{"compound": "C5 Hf1 Ta4", "space_group": "I4/mmm", "system": "(110) surface, 8.9 Å film", "method": "DFT (PBEsol)", "E_surf [J/m²]": 1.75}
{"compound": "La1 Ni1 O3", "space_group": "R3̄c", "system": "(112̄0) surface, 5.4 Å film", "method": "HSEsol", "computed band gap [eV]": 1.13, "measured": "bulk La1 Ni1 O3 (R-3c): band gap 0 eV (a metal, no gap)"}
{"compound": "chalcopyrite ZnGeP₂", "space_group": "I4̄2d", "method": "GW (G0W0@PBEsol)", "computed largest spacing between adjacent energy levels near the Fermi level [eV]": 1.728, "computed energy separation between the highest filled and lowest empty states [eV]": 1.728, "measured": "band gap 2.2 eV (chalcopyrite, 298 K)"}
{"compound": "Bi1 Lu1 O3", "space_group": "R3c", "system": "(112̄0) surface, 8.8 Å film", "method": "HSE06 hybrid DFT", "computed Eg (direct) [eV]": 3.711}
{"compound": "Ag1 La1 S1 Sr1 Te2", "space_group": "Cmcm", "method": "HSE06 hybrid DFT", "enthalpy of formation [eV/atom]": -1.59}
{"compound": "Ga3 In3 S1 Se5", "system": "atomically thin sheet", "method": "BEEF-vdW", "CBM depth below vacuum [eV]": 4.52}
{"compound": "HfTaSSe3", "space_group": "P3m1", "method": "vdW-DF2", "electronic DOS in a window of about ±0.4 eV centered on the Fermi energy [states/eV per atom]": 0.378}
{"compound": "Mo2 Se8 Ti1 W1", "space_group": "Pmm2", "method": "r2SCAN meta-GGA", "electronic DOS in a window of about ±0.4 eV centered on the Fermi energy [states/eV per atom]": 0.323}
{"compound": "Ba2MgH6", "space_group": "Fm-3m", "system": "Sb substituting for Mg, 1 in 8", "method": "r2SCAN meta-GGA", "total magnetic moment per cell [μB]": 1, "maximum atom-resolved spin moment [μB]": 0.071}
{"compound": "MgLa2Si2", "space_group": "P4/mbm", "system": "Ba substituting for La, 1 in 12", "method": "r2SCAN meta-GGA", "electronic DOS in a window of about ±0.4 eV centered on the Fermi energy [states/eV per atom]": 0.393}
{"compound": "Au1 Ni4 Ti1", "space_group": "F4̄3m", "system": "neutral H interstitial defect, 24-atom cell, from the pure elements", "method": "DFT (PBEsol)", "defect formation energy [eV]": 0.22}
{"compound": "Al5 Ni2 Ti1", "space_group": "I4/mmm", "system": "neutral Al-site vacancy (13-fold site), 32-atom cell, from the pure elements", "method": "HSE06 hybrid DFT", "remark": "doubtful: it includes the strain energy of another functional's geometry", "defect formation energy [eV]": 2.77}
{"compound": "ordered In₀.₅Ga₀.₅Sb", "space_group": "Pm", "system": "S atom occupying a Sb lattice site (site 5 of 6), 1 in 12", "method": "r2SCAN meta-GGA", "a-axis lattice constant [angstrom]": 7.756, "length of lattice vector b [angstrom]": 4.470, "lattice constant c [angstrom]": 10.94, "mean dopant-site bond length (CN = 4) [angstrom]": 2.644, "relative variation of the volume per atom [%]": -1.347}
{"compound": "antifluorite Mg₂Ge", "space_group": "Fm3̄m", "system": "(110) surface, 9.0 Å film", "method": "HSE06 hybrid DFT", "computed band gap [eV]": 0.77, "measured": "bulk Mg2Ge (antifluorite, Fm-3m): band gap 0.54 eV (298 K, indirect)"}
{"compound": "O4 Ti1 V1", "space_group": "Pmma", "system": "(001) surface, 9.4 Å film", "method": "r2SCAN meta-GGA", "magnetization M [μ_B/atom]": 0.17}
{"compound": "Laves phase RbBi₂", "method": "r2SCAN meta-GGA", "remark": "doubtful: the k-mesh, or the interpolation on it, may be too coarse", "electronic DOS in a window of about ±0.4 eV centered on the Fermi energy [states/eV per atom]": 0.331}
{"compound": "ScIr3B2", "space_group": "P6/mmm", "system": "Mg substituting for Sc, 25% Mg", "method": "LDA+SOC", "remark": "doubtful: the cells may differ in a second way, such as a distortion that only some of them made, so their differences needn't come from the stated change", "electronic DOS in a window of about ±0.4 eV centered on the Fermi energy [states/eV per atom]": 0.351}
{"compound": "Bi1 Ca5 Ir2", "space_group": "Fmmm", "system": "neutral Ir-site vacancy, 32-atom cell", "method": "r2SCAN meta-GGA", "remark": "doubtful: the result may have an error that comes from the set-up or the analysis", "average outward movement of the atoms coordinating the defect site [angstrom]": -0.003}
{"compound": "open-framework Si (Si24)", "space_group": "Cmcm", "system": "substitutional vanadium atom (site 2 of 3), 1 in 36", "method": "MS-B86bl", "total magnetic moment per cell [μB]": 1.001, "maximum atom-resolved spin moment [μB]": 1.227}
{"compound": "Co1 I1 Te1", "space_group": "Pmmn", "system": "neutral I-site vacancy, 24-atom cell", "method": "r2SCAN meta-GGA", "electronic DOS in a window of about ±0.4 eV centered on the Fermi energy [states/eV per atom]": 0.384}
{"compound": "Pt2B", "space_group": "P63/mmc", "system": "(10-11) surface, 9.8 Å film", "method": "r2SCAN meta-GGA", "E_surf [J/m²]": 1.11}
{"compound": "Pb7Se6Te", "space_group": "R-3m", "system": "neutral Pb vacancy (site 3 of 4), 42-atom cell, from the pure elements", "method": "DFT (PBEsol)", "defect formation energy [eV]": 2.15}
{"compound": "Al1 B1 Ga1 N3", "space_group": "Cmc2₁", "system": "neutral Al-on-B antisite, 24-atom cell, from the pure elements", "method": "DFT (PBEsol)", "defect formation energy [eV]": -0.71}
{"compound": "N2 Ti1 Zr2", "space_group": "C2/m", "system": "(010) surface, 6.9 Å film", "method": "HISS", "electronic DOS in a window of about ±0.2 eV centered on the Fermi energy [states/eV per atom]": 0.326}